r2SCAN predicts that Fe3Pd in Pm-3n has a V/N of 13 Å³ per atom. Experimentally, Fe3Pd (Pm-3m) has a volume of 13.91 Å³/atom (diffraction).
r2SCAN predicts that TaOBr3 in P21/m has a V/N of 34 Å³ per atom.
r2SCAN gives HgNb2O6 in Pbcn a V/N of 13 Å³ per atom.
HSE06 predicts that Na3In2Hf4N8F in P3m1 has a V/N of 13 Å³ per atom.
HSE06 predicts that Sr2GaSbO6 in I4/m has a V/N of 12 Å³ per atom.
r2SCAN+U predicts that CsFeO4 in Pnma has a V/N of 19 Å³ per atom.
r2SCAN gives CaLaMg2Au3Te2 in P4/nmm a V/N of 25 Å³ per atom.
r2SCAN+rVV10 gives Ga3OBr5 in P-1 a V/N of 29 Å³ per atom.
r2SCAN+rVV10 predicts that LaOI in Imm2 has a V/N of 27 Å³ per atom. Experiment gives LaOI (P4/nmm) a volume of 26.12 Å³/atom (diffraction).
r2SCAN predicts that CaZr(AsO4)2 in I-4m2 has a V/N of 12 Å³ per atom.
r2SCAN predicts that KGa2(N3)N2 in Cmc21 has a V/N of 13 Å³ per atom.
PBEsol predicts that VWTc2 in Fm-3m has a V/N of 14 Å³ per atom.
HSE06 predicts that Rb3CuTiS4 in C222_1 has a V/N of 31 Å³ per atom.
r2SCAN+U gives Cu2PuO4 in I4_1/a a V/N of 11 Å³ per atom.
r2SCAN+rVV10 predicts that TlMn2InTe4 in Ima2 has a V/N of 36 Å³ per atom.
r2SCAN gives Nb3W in Fm-3m a V/N of 17 Å³ per atom.
r2SCAN+rVV10 gives Na2LuS2 in P-3m1 a V/N of 25 Å³ per atom.
r2SCAN+D4 gives Y5N3F4 in R-3m a V/N of 14 Å³ per atom.
r2SCAN gives Sc3S4 in I-43d a V/N of 18 Å³ per atom.
r2SCAN gives ScTi4N5 in I4/m a V/N of 10 Å³ per atom.
r2SCAN gives Fe3GaAsTe3 in P-3m1 a V/N of 23 Å³ per atom.
r2SCAN+rVV10 predicts that Pb3SbF9 in P4/nmm has a V/N of 16 Å³ per atom.
r2SCAN gives CdAl3As3Se in R3m a V/N of 24 Å³ per atom.
r2SCAN+rVV10 gives GeSb2O5 in Cmc21 a V/N of 14 Å³ per atom.
rev-vdW-DF2 gives HfMoTe2SeS in P-3m1 a V/N of 24 Å³ per atom.
r2SCAN predicts that Be3V2O8 (beryllium orthovanadate) in P-4 has a V/N of 10 Å³ per atom.
HSE06 gives Lu7ThV5Re2OsB32 in Pm a V/N of 10 Å³ per atom.
r2SCAN+rVV10 predicts that Si6O9N2 in R-3c has a V/N of 13 Å³ per atom.
r2SCAN predicts that Li4ON2 in Imm2 has a V/N of 9 Å³ per atom.
r2SCAN gives CuSi2BS6 in I-42d a V/N of 18 Å³ per atom.
r2SCAN gives Sc2SnO4 in Pnma a V/N of 13 Å³ per atom.
HSE06+D3 predicts that TlAg2NbSe4 in I-42m has a V/N of 27 Å³ per atom.